MnFe3Al2 in Cmmm, orthorhombic, at 8 gigapascals
functional: GGA-PBEsol
N(E) within ~0.2 eV of EF: 1.005 states/eV per atom
spin polarization near the Fermi level: 40.25 %
maximum atom-resolved spin moment: 1.520 Bohr magnetons

BaFBr in P4/nmm, tetragonal, lattice parameters set to BaFCl values
functional: GGA-PBEsol
mean NN distance: 2.798 Å
avg. NN distance at the Br site (9 neighbors): 3.292 Å

potassium lutetium sulfide in R-3m, rhombohedral
functional: TASK
hole effective mass mh* harmonically averaged over directions: 0.590 m₀

wurtz-stannite Cu2FeSiS4, uudd state
functional: WC
net magnetic moment μ: 0.00 μ_B/atom

LaLi3Al2 in P6/mmm, hexagonal, -0.5% uniaxial strain parallel to [11-20]
functional: r²SCAN
V/N: 22.2 Å³ per atom

KBrCl6 in C2/m, monoclinic, applied [100]–[010] shear of +4.5%
functional: revPBE0
remark: doubtful: the step to a band edge, which was taken from another method's bands, may not hold here
calculated lowest direct bandgap: 4.102 eV

Rb2PbSb2 in Ibam, orthorhombic
functional: BEEF-vdW
calculated bandgap: 0.21 eV

NiAs-type molybdenum mononitride, applied [11-20]–[1-100] shear of +3.6%
functional: optB88-vdW
N(E) within ~0.2 eV of EF: 0.500 states/eV per atom
Fermi velocity averaged over the Fermi surface: 6.550 10⁵ m/s
E_strain: 7.338 meV atom⁻¹
shearing stress: 6.497 GPa

Cs2KMoF6 in Fm-3m, cubic
functional: DFT-LDA
remark: doubtful: the result may have an error that comes from the set-up or the analysis
maximum atom-resolved spin moment: 1.645 Bohr magnetons

BaNiPdP4 in I-4m2, tetragonal
functional: GGA-PBEsol
V/N: 18.3 Å³ per atom

TiMnIr in Imma, orthorhombic
functional: PET-OMat-S (machine-learned potential)
arithmetic mean of the Voigt and Reuss shear moduli: 82.94 GPa
Young's modulus (Voigt–Reuss–Hill average): 219.4 GPa
ν (Hill average): 0.323
longitudinal wave velocity of the polycrystalline aggregate: 5.303 km s⁻¹
isotropic aggregate VS: 2.712 km s⁻¹
Debye temperature ΘD from the average sound velocity: 371.1 K

MgCu2ZnO4 in Pmm2, orthorhombic, lattice parameters set to MgSn2ZnO4 values
functional: rev-vdW-DF2
N(E) within ~0.2 eV of EF: 0.268 states/eV per atom
spin polarization near the Fermi level: -17.28 %
maximum atom-resolved spin moment: 0.567 Bohr magnetons

MgZn2Te3 in I-4m2, tetragonal
functional: SevenNet-l3i5 (machine-learned potential)
V/N: 31.2 Å³ per atom

AuGaSTe in R3m, rhombohedral
functional: TM
remark: doubtful: it includes the strain energy of another functional's geometry
ΔEf: -0.05 eV/atom

InAl3P3N in Pmm2, orthorhombic
functional: r²SCAN
V/N: 18.4 Å³ per atom

Zr4AlN5 in R-3m, rhombohedral
functional: GGA-PBEsol
V/N: 11.2 Å³ per atom

RbIn2TiCl6 in R3, rhombohedral, +1.5% equibiaxial strain in (0001)
functional: WC
N(E) within ~0.2 eV of EF: 0.693 states/eV per atom
spin polarization near the Fermi level: 100 %
maximum atom-resolved spin moment: 0.773 Bohr magnetons

LiSr4TaNb2O12 in I4/mmm, tetragonal
functional: r²SCAN
ΔEf: -3.17 eV/atom

Sc3Co2Ga in P4/mmm, tetragonal, opposite spins on successive (110) layers
functional: BEEF-vdW
net magnetic moment μ: 0.00 μ_B/atom

Au9CuAg2 in Cmmm, orthorhombic, at 4 gigapascals
functional: HISS
calculated bandgap: 0.00 eV

CsTcBr6 in R-3m, rhombohedral
functional: r²SCAN
ΔEf: -0.90 eV/atom

TaCu2 in I4/mmm, tetragonal
functional: RPA@r²SCAN
ΔEf: 0.12 eV/atom

C28H32CdO9 in C2, at 3 GPa
functional: DD-RSH-CAM+SOC
calculated bandgap: 4.87 eV

Cs2PoI6 in Fm-3m, cubic
functional: r²SCAN+D3(BJ)-ATM
V/N: 46.5 Å³ per atom
experiment: volume = 45.52 Å³/atom (diffraction)

Y4IrTe3 in Cmmm, Cmmm order
functional: OFR2
N(E) within ~0.4 eV of EF: 0.645 states/eV per atom

LiHfCoGe in F-43m, cubic
functional: WC
hole effective mass mh* harmonically averaged over directions: 1.173 m₀
arithmetic mean of the Voigt and Reuss shear moduli: 86.27 GPa
Young's modulus (Voigt–Reuss–Hill average): 216.6 GPa
elastic constant C11: 235.9 GPa
elastic constant C12: 103.6 GPa

CsSbN2 in Fd-3m, cubic, at 1 gigapascals
functional: evGW0@r²SCAN
calculated lowest direct bandgap: 1.883 eV

Zr2Ni2Cu in C2/c, monoclinic
functional: PET-OMat-S (machine-learned potential)
remark: without LO-TO splitting
top zone-centre optical mode: 278 cm-1

C26H8F4N4S2 in P21/c, at 1.5 GPa
functional: sX-LDA
calculated lowest direct bandgap: 0.497 eV

BiAs7S12 in Pm, monoclinic, -0.8% equibiaxial strain in (010)
functional: r²SCAN+D3(BJ)
distance from arsenic to the furthest atom in its first coordination sphere: 2.680 Å
strain perpendicular to the (010) plane: 0.280 %

ZrIrAl in P-62m, hexagonal
functional: HSE
N(E) within ~0.2 eV of EF: 0.427 states/eV per atom

fluorite-type strontium chloride in Fm-3m, cubic
functional: r²SCAN+D3(BJ)
ΔEf: -2.91 eV/atom
experiment: formation enthalpy = -828.9 kJ/mol, or -2.864 eV/atom (cubic, 298 K)